{"compound": "S", "space_group": "P3_121", "method": "DFT (r2SCAN)", "calculated lowest direct bandgap [eV]": 2.707}
{"compound": "InPbTeF", "space_group": "P4/nmm", "method": "DFT (PBEsol)", "average volume per atom [A^3/atom]": 24.8}
{"compound": "Rh7Ge", "space_group": "Pmm2", "method": "MACE-MPA-0 (machine-learned potential)", "min. optical phonon freq. at Γ (imag. as negative) [cm⁻¹]": 74.93}
{"compound": "Au2AgCu2In", "space_group": "P3m1", "method": "SevenNet-0 (machine-learned potential)", "remark": "without LO-TO splitting", "highest phonon wavenumber at q = 0 (without LO–TO splitting) [cm⁻¹]": 158}
{"compound": "ZrSe3", "system": "2D slab, ε_biax = +4.8% in plane", "method": "DFT (LDA)", "CBM depth below vacuum [eV]": 5.01}
{"compound": "Fe3Pt", "space_group": "Pm-3n", "system": "spins parallel", "method": "DFT (r2SCAN)", "average volume per atom [A^3/atom]": 13.2, "measured": "Fe3Pt (Pm-3m): volume = 12.97 Å³/atom (diffraction)"}
{"compound": "CrPt7", "space_group": "I4/mmm", "system": "+3% uniaxial strain along [001], other dimensions held", "method": "DFT (PBEsol)", "remark": "doubtful", "net magnetic moment μ [μB/atom]": 0.31}
{"compound": "TeSeO4", "space_group": "Ima2", "system": "-4.5% biaxial strain in the (100) plane", "method": "DFT (r2SCAN)", "electron effective mass [mₑ]": 0.45}
{"compound": "Co5B2", "space_group": "C2/c", "method": "DFT (PBEsol)", "average distance from the Co site to the atoms in its nearest-neighbour shell [angstrom]": 2.030}
{"compound": "W2V2STe7", "space_group": "P3m1", "method": "DFT (LDA)", "net magnetic moment μ [μB/atom]": 0.13}
{"compound": "TaRh2B4", "space_group": "Immm", "method": "hybrid DFT (HSE06)", "min. optical phonon freq. at Γ (imag. as negative) [cm⁻¹]": 110.7}
{"compound": "BeCaTe2", "space_group": "I-42d", "method": "hybrid DFT (HSE06)", "E_form [eV per atom]": -0.98}
{"compound": "Mn4Fe2PbAs", "space_group": "P-4m2", "method": "DFT (PBEsol)", "remark": "doubtful", "DOS within ~0.2 eV of EF [states/eV per atom]": 0.695, "spin polarization ratio near the Fermi energy [%]": 56.10, "maximum site-projected spin moment [μ_B]": 3.007}
{"compound": "Ag3NbSeTe3", "space_group": "R3m", "method": "hybrid DFT (HSE06)", "average volume per atom [A^3/atom]": 33.2}
{"compound": "BaZn2As2", "space_group": "P-3m1", "system": "biaxial ε∥ = +2%, (0001) plane", "method": "optB88-vdW", "total energy per atom referenced to zero strain [meV per atom]": 5.426, "average in-plane stress (tensile positive) [GPa]": 1.769}
{"compound": "Cr2As", "space_group": "Fm-3m", "method": "DFT (LDA)", "remark": "not the ground state", "DOS within ~0.4 eV of EF [states/eV per atom]": 1.397, "spin polarization ratio near the Fermi energy [%]": 45.45, "maximum site-projected spin moment [μ_B]": 1.777, "measured": "Cr2As (P4/nmm): ordered moment = 1.2 μB (for Cr, 77 K, Cr II site)"}